First-principles data

Within PBEsol+DMFT at 600 K, Nb2 O6 Ta1 (#136) is found to have a magnetic-ion contribution to the states at the poorer edge of the DMFT gap (0 if there is no gap or a wide band sets it) of 0.00 %.
Sc7Ge2Te2 (Imm2) (no spin) was studied in DFT (r2SCAN), where its bulk elastic modulus equals 78 GPa.
Within DFT (r2SCAN), BaAg3Al2 (P6/mmm) is found to have a formation energy per atom of -0.2 eV/atom.
The (210) face of As1 Rh1 Ti1 (#62) was studied in DFT (r2SCAN), where its surface energy per unit area equals 1.4 J m⁻².
YbTaO4 (P2/c) was studied in DFT (r2SCAN), where its calculated density equals 9.73 g cm⁻³, its E_hull (compound itself excluded from the hull) equals -57 meV/atom and its energy of cohesion equals 6.92 eV/atom.
Ti2ZnN (Cmcm) was studied in r2SCAN+DMFT at 600 K, paramagnetic, where its DMFT quasiparticle mass enhancement m*/mb equals 1.18, its γ per formula unit (DMFT) equals 5.5 mJ/(mol K²), its DMFT instantaneous local magnetic moment equals 1.62 μB, its long-time μ_loc (DMFT) equals 0.13 μB and its energy gap from paramagnetic DMFT equals 0.0 eV.
Within r2SCAN, at 300 K with vibrations, Bi2 O6 Sr1 (#162) is found to have a phonon-corrected volume V at 300 K from the r2SCAN meta-GGA of 16.19 Å^3/atom. Measurements on Bi2 O6 Sr1 (P-31m) find a volume of 15.77 Å³/atom (diffraction).
Ca3 P6 Si4 (#11) was studied in DFT (r2SCAN), where its electronic part of the relative permittivity at the r²SCAN level equals 9.19.
Within DFT (r2SCAN), Al5 Fe1 Mn4 (#123) is found to have a cell volume per atom of 14 Å^3/atom.
C15 LaRu2 (spin-restricted) was studied in DFT (r2SCAN), where its cell volume per atom equals 19 Å^3/atom. Measurements on LaRu2 (Fd-3m) find a volume of 19.05 Å³/atom (diffraction).
Within a photovoltaic cell's simulation (drift-diffusion, with HSE06's gap and AMSET on r2SCAN's bands), LiSi2N3 (Cmc21) is found to have a monochromatic cell efficiency η at 520 nm of 0.00 %.
Y3Cu (Pnma) was studied in DFT (r2SCAN), where its net spin moment equals 0.2 Bohr magnetons per atom.
Within r2SCAN+D4, C2H6S2 (#14) is found to have a formation energy per atom of -0.1 eV/atom.
Within r2SCAN+U, Cu1 Li3 O3 (#136) (spin-restricted) is found to have a bulk elastic modulus of 86 GPa.
Within the RPA on the volume (on PBEsol's orbitals), Cl2 K1 Na1 (#166) is found to have a V0 (RPA) of 26.16 Å^3/atom.
N1 O1 Zr3 (#148) was studied in DFT (r2SCAN), where its cell volume per atom equals 14 Å^3/atom.